First-principles data

r2SCAN meta-GGA predicts that Zn2VHf [P-4m2, no. 115] has a volume of 15.6 A^3/atom. r2SCAN meta-GGA predicts that Ag10W3O14 [P2] has a volume of 15.3 A^3/atom. r2SCAN meta-GGA predicts that Si8B12P [P-1] (no spin) has a volume of 12.9 A^3/atom. r²SCAN+U predicts that FeF3 [Pmmn, no. 59] has a volume of 12.7 A^3/atom. Measurements on FeF3 (R-3c) find a volume of 12.98 Å³/atom (diffraction). DFT (PBEsol) gives GaFe2TiC2 [P6_3/mmc, no. 194] a volume of 10.2 A^3/atom. r2SCAN meta-GGA predicts that Ag2SrAs2O7 [C2, no. 5] has a volume of 14.8 A^3/atom. r2SCAN meta-GGA predicts that RuMgY2O6 [P2_1/c, no. 14] has a volume of 11.4 A^3/atom. r2SCAN meta-GGA gives Al5Sc3O12 [Ia-3d, no. 230] a volume of 9.9 A^3/atom. r²SCAN+rVV10 predicts that Cd3HgTe4 [Pmn2_1, no. 31] has a volume of 34.7 A^3/atom. r2SCAN meta-GGA predicts that ε1-Cu3Ge (no spin) has a volume of 12.4 A^3/atom. r2SCAN meta-GGA predicts that Ga2ZnSiO6 [Imma, no. 74] has a volume of 10.0 A^3/atom. r²SCAN+rVV10 predicts that NiAgPS4 [Pna2_1, no. 33] has a volume of 19.5 A^3/atom.